DFT results

ZrTi₂SnS₈, two-dimensional structure, ε_biax = +2% in plane by PW91 => electron affinity 5.9 eV
cubic CaRuO3 (space group Pm-3m) by r2SCAN (remark: not the ground state) => density of states within about 0.2 eV of the Fermi level 0.223 states/eV per atom, spin polarisation near the Fermi level -66.34 %, largest spin moment on one atom 1.505 μB
CrS2BiO8 (space group Aem2) by PBE+U => volume 14 Å³/atom
rhombohedral Ba₄CrRe₂O₁₂ (space group R3̄m) by PBE+U => calculated gap between filled and empty bands at the mesh's k-points, which can be wider than the band gap (0 if under 0.1 eV) 0.00 eV
trigonal Ba₂SrSn₃O₉ (space group P3̄m1) by SevenNet-l3i5 (machine-learned potential) => bulk modulus 140 GPa
LiAlSn2O6 (space group R3) by MACE-MPA-0 (machine-learned potential) => lowest optical phonon at the zone centre (negative if imaginary) 138.6 cm⁻¹
rhombohedral Ta₃CP₂ (space group R32) by PET-OMat-S (machine-learned potential) => volume 15 Å³/atom
rhombohedral In₂NSb (space group R3m) by PBEsol => volume 24 Å³/atom
cubic BaCaMgTeO₆ (space group F4̄3m) by PBE => hole mass (harmonic mean over directions) 1.164 m_e
tetragonal CoCu (space group I4₁/amd) by EAM (force field) => lowest optical phonon at the zone centre (negative if imaginary) 191.3 cm⁻¹
CaGa2 (space group Fd-3m) by LDA => density of states within about 0.2 eV of the Fermi level 0.461 states/eV per atom
La2PtAlGe2 (space group Imm2) by PET-OMAD-S (machine-learned potential) => energy of formation -0.9 eV/atom
cubic FeMn₃ (space group Pm3̄m) by PBE (remark: doubtful; without LO-TO splitting) => top optical phonon 207 cm-1
MoP (space group P-6m2) by LDA => lowest optical phonon at the zone centre (negative if imaginary) 415.6 cm⁻¹
monoclinic ordered Sn₀.₅GeSi₁.₅N₄ (space group Pm), biaxially strained by +2.4% in the (001) plane by PBEsol => volume 12 Å³/atom
monoclinic ordered Cd₀.₂₅Zn₀.₇₅S (space group Pm) by PBEsol => density 4.421 g/cm³, mean distance to the nearest neighbour 2.340 Å, lattice constant a 6.342 Å, lattice constant b 3.851 Å, lattice constant c 6.717 Å, β of the conventional cell 90.10 °
Ga2InAlP4 (space group P3m1), P3m1 order with 20% unlike pairs by PET-OMat-S (machine-learned potential) => volume 22 Å³/atom
orthorhombic ordered Na₀.₅Li₀.₅CuS (space group Immm) by MACE-MPA-0 (machine-learned potential) => lowest optical phonon at the zone centre (negative if imaginary) -29.17 cm⁻¹
Cs4HgCdTe2 (space group R-3m) by PET-OMAD-S (machine-learned potential) (remark: without LO-TO splitting) => top optical phonon 76 cm-1
monoclinic CoHg₃O₄ (space group Cm) by LDA => net moment 0.0 μB/atom
monoclinic CsLiMoO₄ (space group Cm) by PBEsol => mean distance from the Cs site to its first shell of neighbours 3.214 Å
SrRuO3 (space group I4/mcm), +1.2% uniaxial strain along [100] by WC => net moment 0.3 μB/atom; vs lab value: unstrained SrRuO3 (orthorhombic distorted perovskite (GdFeO3 type), Pnma): saturation moment per atom 0.28 μB (high-field magnetization)
monoclinic NaMgGaO₃ (space group C2/c) by r2SCAN+D3(BJ)-ATM => energy of formation -2.1 eV/atom
C15 CaAl2 (space group Fd-3m) by PBE => density 2.422 g/cm³, mean distance to the nearest neighbour 2.998 Å, lattice constant a 8.019 Å, mean distance from the Ca site to its 16 nearest neighbours 3.362 Å; vs lab value: density 2.405 g/cm³ (X-ray density), a = 8.04 Å (C15 (Cu2Mg type), diffraction)